Simulation summary

Crystal  Space group  Case  Method  Remark  Calculated electronic band gap [eV]  observed
I4BrCl  C2, no. 5  -  DSH+SOC  -  1.92  -
Mg2Si  Fm-3m, no. 225  (111) biaxial strain, ε∥ = +2%, ε⊥ = 0  sX-LDA  -  0.18  unstrained Mg2Si (antifluorite, Fm-3m): band gap 0.77 eV (0 K)
Hf3ZrN  Pm-3m, no. 221  -  HSE06  -  0.00  -
ordered CaAs0.25P2.75  P1, no. 1  +2% isotropic strain within the (100) plane  PBEsol  -  0.81  -
ordered IrPTe0.75S0.25  R3, no. 146  -  LDA  -  0.99  -
Cs2WBr6  Fm-3m, no. 225  -  r2SCAN  doubtful: a missing or small moment may come from starting with too little spin, or none  0.00  -
Sr2YNbO6  C2/m, no. 12  in the Sr2ScNbO6 lattice  SCAN0  -  6.17  unstrained Sr2YNbO6 (P21/c): band gap 3.9 eV (powder, diffuse reflectance)
ordered Ge0.5Sn0.5TaC  I-4m2, no. 119  -  HSE06  -  0.00  -